* hcp thulium: vdW-DF3-opt2 shear modulus (isotropic average) 32.0 GPa, effective isotropic Young modulus Y 78.8 GPa, polycrystalline Poisson's ratio ν 0.231, elastic stiffness constant C11 91.3 GPa, elastic stiffness constant C12 27.9 GPa, elastic stiffness constant C13 25.8 GPa; vs expt.: shear modulus = 30.5 GPa (CRC handbook value), Young's modulus = 74 GPa (hexagonal), Poisson's ratio = 0.213 (polycrystal, 295 K), C11 = 92.5 GPa (ultrasonic velocities at room temperature), C12 = 33.5 GPa (ultrasonic velocities at room temperature)
* thenardite-type cadmium orthosilicate: optB86b-vdW shear modulus (isotropic average) 41.2 GPa, effective isotropic Young modulus Y 111 GPa, polycrystalline Poisson's ratio ν 0.348, elastic stiffness constant C11 183 GPa, elastic stiffness constant C12 66.3 GPa, elastic stiffness constant C13 130 GPa
* cesium dihydrogen phosphate in P21/m: optB88-vdW shear modulus (isotropic average) 11.6 GPa, effective isotropic Young modulus Y 30.4 GPa, polycrystalline Poisson's ratio ν 0.305, elastic stiffness constant C11 83.9 GPa, elastic stiffness constant C12 15.5 GPa, elastic stiffness constant C13 11.2 GPa
* Cu3SbSe4 in I-42m: revPBE shear modulus (isotropic average) 19.8 GPa, effective isotropic Young modulus Y 52.8 GPa, polycrystalline Poisson's ratio ν 0.333, elastic stiffness constant C11 70.5 GPa, elastic stiffness constant C12 44.0 GPa, elastic stiffness constant C13 43.8 GPa; vs expt.: shear modulus = 19 GPa (298 K), Young's modulus = 53 GPa (298 K), Poisson's ratio = 0.3 (polycrystal, 96.6% dense, 295 K, from measured sound velocities)
* hausmannite (manganese(II,III) oxide): revPBE+D3 (remark: D3 may have made this false) shear modulus (isotropic average) 39.9 GPa, effective isotropic Young modulus Y 108 GPa, polycrystalline Poisson's ratio ν 0.355, elastic stiffness constant C11 233 GPa, elastic stiffness constant C12 83.4 GPa, elastic stiffness constant C13 92.8 GPa
* H2Mg7O16Si4 in C2: r2SCAN0 shear modulus (isotropic average) 102 GPa, effective isotropic Young modulus Y 250 GPa, polycrystalline Poisson's ratio ν 0.230
* reedmergnerite (BNaO8Si3): revPBE shear modulus (isotropic average) 44.5 GPa, effective isotropic Young modulus Y 108 GPa, polycrystalline Poisson's ratio ν 0.213, elastic stiffness constant C11 204 GPa, elastic stiffness constant C12 10.5 GPa, elastic stiffness constant C13 41.2 GPa
* B2 AgLa: HSEsol shear modulus (isotropic average) 21.8 GPa, effective isotropic Young modulus Y 58.1 GPa, polycrystalline Poisson's ratio ν 0.330, elastic stiffness constant C11 79.4 GPa, elastic stiffness constant C12 45.7 GPa, elastic stiffness constant C13 45.7 GPa; vs expt.: C11 = 60.3 GPa (270 K, elastic constant measurement), C12 = 43.2 GPa (270 K, elastic constant measurement)
* rhombohedral bismuth ferrite: r2SCAN+rVV10 shear modulus (isotropic average) 43.3 GPa, effective isotropic Young modulus Y 116 GPa, polycrystalline Poisson's ratio ν 0.341, elastic stiffness constant C11 238 GPa, elastic stiffness constant C12 134 GPa, elastic stiffness constant C13 59.1 GPa; vs expt.: C11 = 215 GPa (by acoustic pump-probe spectroscopy, on a single crystal)
* alpha-tin selenide: optB86b-vdW shear modulus (isotropic average) 19.7 GPa, effective isotropic Young modulus Y 49.1 GPa, polycrystalline Poisson's ratio ν 0.244, elastic stiffness constant C11 63.9 GPa, elastic stiffness constant C12 11.9 GPa, elastic stiffness constant C13 15.1 GPa; vs expt.: shear modulus = 16 GPa (α), Young's modulus = 39 GPa (α), Poisson's ratio = 0.22 (α)
* AuIn2 in Fm-3m: vdW-DF3-opt2 shear modulus (isotropic average) 18.1 GPa, effective isotropic Young modulus Y 49.4 GPa, polycrystalline Poisson's ratio ν 0.362, elastic stiffness constant C11 82.0 GPa, elastic stiffness constant C12 48.3 GPa, elastic stiffness constant C13 48.3 GPa
* Be2C in Fm-3m: LDA shear modulus (isotropic average) 250 GPa, effective isotropic Young modulus Y 542 GPa, polycrystalline Poisson's ratio ν 0.0835, elastic stiffness constant C11 608 GPa, elastic stiffness constant C12 21.7 GPa, elastic stiffness constant C13 21.7 GPa; vs expt.: Young's modulus = 314.4 GPa (CaF2 type), Poisson's ratio = 0.1
* rock-salt strontium selenide in Fm-3m: MS2 shear modulus (isotropic average) 30.2 GPa, effective isotropic Young modulus Y 74.2 GPa, polycrystalline Poisson's ratio ν 0.230, elastic stiffness constant C11 107 GPa, elastic stiffness constant C12 15.2 GPa, elastic stiffness constant C13 15.2 GPa
* gamma'-molybdenum monocarbide in P63/mmc: AM05 shear modulus (isotropic average) 151 GPa, effective isotropic Young modulus Y 397 GPa, polycrystalline Poisson's ratio ν 0.317, elastic stiffness constant C11 547 GPa, elastic stiffness constant C12 174 GPa, elastic stiffness constant C13 337 GPa; vs expt.: MoC (phase not stated): Poisson's ratio = 0.2038 (298 K, sample density 7.60 g/cm3, not fully dense)
* cubic perovskite potassium niobate: BLYP shear modulus (isotropic average) 109 GPa, effective isotropic Young modulus Y 268 GPa, polycrystalline Poisson's ratio ν 0.231, elastic stiffness constant C11 354 GPa, elastic stiffness constant C12 71.6 GPa, elastic stiffness constant C13 71.6 GPa; vs expt.: C11 = 255 GPa (cubic, high-temperature cubic phase), C12 = 80 GPa (cubic, high-temperature cubic phase)
* β-palladium hydride: HSEsol shear modulus (isotropic average) 49.9 GPa, effective isotropic Young modulus Y 139 GPa, polycrystalline Poisson's ratio ν 0.389, elastic stiffness constant C11 246 GPa, elastic stiffness constant C12 190 GPa, elastic stiffness constant C13 190 GPa
* Th3P4-type La3S4: MS2 shear modulus (isotropic average) 28.2 GPa, effective isotropic Young modulus Y 75.9 GPa, polycrystalline Poisson's ratio ν 0.347, elastic stiffness constant C11 115 GPa, elastic stiffness constant C12 66.1 GPa, elastic stiffness constant C13 66.1 GPa
* RbTiO(PO4) in Pna21: PBEsol shear modulus (isotropic average) 52.7 GPa, effective isotropic Young modulus Y 131 GPa, polycrystalline Poisson's ratio ν 0.243, elastic stiffness constant C11 159 GPa, elastic stiffness constant C12 41.3 GPa, elastic stiffness constant C13 47.0 GPa
* hcp Ho in P63/mmc: optB88-vdW shear modulus (isotropic average) 26.4 GPa, effective isotropic Young modulus Y 66.0 GPa, polycrystalline Poisson's ratio ν 0.251, elastic stiffness constant C11 74.8 GPa, elastic stiffness constant C12 22.5 GPa, elastic stiffness constant C13 28.8 GPa; vs expt.: shear modulus = 26.4 GPa (hcp), Young's modulus = 65.2 GPa (hcp, 300 K), Poisson's ratio = 0.255 (derived from other measured elastic data), C11 = 76.5 GPa (295 K, measured values compiled by Hearmon), C12 = 25.6 GPa (295 K, measured values compiled by Hearmon), C13 = 20.72 GPa (α, hcp, single crystal, 300 K, adiabatic)
* rock-salt BaO in Fm-3m: RPBE shear modulus (isotropic average) 32.4 GPa, effective isotropic Young modulus Y 82.7 GPa, polycrystalline Poisson's ratio ν 0.276, elastic stiffness constant C11 98.3 GPa, elastic stiffness constant C12 43.1 GPa, elastic stiffness constant C13 43.1 GPa; vs expt.: shear modulus = 36 GPa (298 K), Poisson's ratio = 0.282 (rock salt, 280 K, adiabatic, Hill average of single-crystal constants, ultrasonic pulse), C11 = 122 GPa (cubic, single crystal, 298 K), C12 = 49 GPa
* WB4 in P63/mmc: r2SCAN+D4 shear modulus (isotropic average) 234 GPa, effective isotropic Young modulus Y 561 GPa, polycrystalline Poisson's ratio ν 0.198, elastic stiffness constant C11 591 GPa, elastic stiffness constant C12 122 GPa, elastic stiffness constant C13 102 GPa
* mcconnellite (cuprous chromite): PBE+D3 shear modulus (isotropic average) 51.2 GPa, effective isotropic Young modulus Y 138 GPa, polycrystalline Poisson's ratio ν 0.351, elastic stiffness constant C11 193 GPa, elastic stiffness constant C12 75.0 GPa, elastic stiffness constant C13 144 GPa; vs expt.: C11 = 242 GPa (experimental value quoted from Aktas et al.)
* Be2SiO4 in R-3: HSE06 shear modulus (isotropic average) 104 GPa, effective isotropic Young modulus Y 265 GPa, polycrystalline Poisson's ratio ν 0.269, elastic stiffness constant C11 335 GPa, elastic stiffness constant C12 140 GPa, elastic stiffness constant C13 91.7 GPa; vs expt.: shear modulus = 98.9 GPa (phenacite, single crystal, 298 K, isotropic average), C11 = 341.9 GPa, C12 = 148 GPa (phenacite, single crystal, 298 K), C13 = 136 GPa (phenacite, single crystal, 298 K)
* strontium nitrate in Pa-3: PBE0 shear modulus (isotropic average) 11.3 GPa, effective isotropic Young modulus Y 30.2 GPa, polycrystalline Poisson's ratio ν 0.340, elastic stiffness constant C11 41.2 GPa, elastic stiffness constant C12 26.6 GPa, elastic stiffness constant C13 26.6 GPa; vs expt.: shear modulus = 11.5 GPa (293 K, Hill average of single-crystal elastic constants), Young's modulus = 36 GPa (298 K, Hill average of single-crystal elastic constants), Poisson's ratio = 0.302 (298 K, Hill average of single-crystal elastic constants), C11 = 42.55 GPa (293 K, ultrasonic), C12 = 29.21 GPa (293 K, ultrasonic)
* chalcopyrite CdSnAs2 in I-42d: optB88-vdW shear modulus (isotropic average) 22.0 GPa, effective isotropic Young modulus Y 57.5 GPa, polycrystalline Poisson's ratio ν 0.304, elastic stiffness constant C11 68.0 GPa, elastic stiffness constant C12 39.6 GPa, elastic stiffness constant C13 39.7 GPa; vs expt.: Young's modulus = 75.3 GPa
* Cr2GaC in P63/mmc: PBE shear modulus (isotropic average) 115 GPa, effective isotropic Young modulus Y 280 GPa, polycrystalline Poisson's ratio ν 0.222, elastic stiffness constant C11 309 GPa, elastic stiffness constant C12 76.4 GPa, elastic stiffness constant C13 108 GPa
* wurtzite gallium nitride in P63mc: PBE shear modulus (isotropic average) 104 GPa, effective isotropic Young modulus Y 260 GPa, polycrystalline Poisson's ratio ν 0.248, elastic stiffness constant C11 324 GPa, elastic stiffness constant C12 113 GPa, elastic stiffness constant C13 80.3 GPa; vs expt.: shear modulus = 118 GPa, Young's modulus = 308 GPa (single crystal), Poisson's ratio = 0.18 (single crystal, 298 K), C11 = 390 GPa (wurtzite, single crystal, bulk), C12 = 145 GPa (wurtzite), C13 = 106 GPa (wurtzite, single crystal, bulk)
* alpha-nickel(II) sulfide: PBE shear modulus (isotropic average) 16.5 GPa, effective isotropic Young modulus Y 47.6 GPa, polycrystalline Poisson's ratio ν 0.442, elastic stiffness constant C11 176 GPa, elastic stiffness constant C12 139 GPa, elastic stiffness constant C13 98.2 GPa
* ErPdSb in F-43m: r2SCAN+D4 shear modulus (isotropic average) 51.1 GPa, effective isotropic Young modulus Y 131 GPa, polycrystalline Poisson's ratio ν 0.287, elastic stiffness constant C11 163 GPa, elastic stiffness constant C12 72.5 GPa, elastic stiffness constant C13 72.5 GPa; vs expt.: Young's modulus = 123 GPa (half-Heusler, polycrystal, PEM)
* sinoite (disilicon dinitride oxide): AM05 shear modulus (isotropic average) 93.7 GPa, effective isotropic Young modulus Y 227 GPa, polycrystalline Poisson's ratio ν 0.210, elastic stiffness constant C11 306 GPa, elastic stiffness constant C12 79.4 GPa, elastic stiffness constant C13 50.6 GPa; vs expt.: shear modulus = 90.6 GPa (polycrystal, 100% dense, ultrasonic pulse-echo overlap and resonance), Young's modulus = 230 GPa (ceramic, extrapolated to zero porosity, MgO additive, ultrasonic phase comparison), Poisson's ratio = 0.2 (polycrystal, 100% dense, ultrasonic pulse-echo overlap and resonance)
* alpha-Mg3Bi2 in P-3m1: RPBE shear modulus (isotropic average) 13.1 GPa, effective isotropic Young modulus Y 34.9 GPa, polycrystalline Poisson's ratio ν 0.329, elastic stiffness constant C11 56.2 GPa, elastic stiffness constant C12 29.2 GPa, elastic stiffness constant C13 18.2 GPa; vs expt.: shear modulus = 13.4 GPa (resonant ultrasound spectroscopy), Young's modulus = 36 GPa (by resonant ultrasound spectroscopy)
* titanium(III) oxychloride in Pmmn: rev-vdW-DF2 shear modulus (isotropic average) 30.8 GPa, effective isotropic Young modulus Y 73.6 GPa, polycrystalline Poisson's ratio ν 0.195, elastic stiffness constant C11 149 GPa, elastic stiffness constant C12 4.7 GPa, elastic stiffness constant C13 15.8 GPa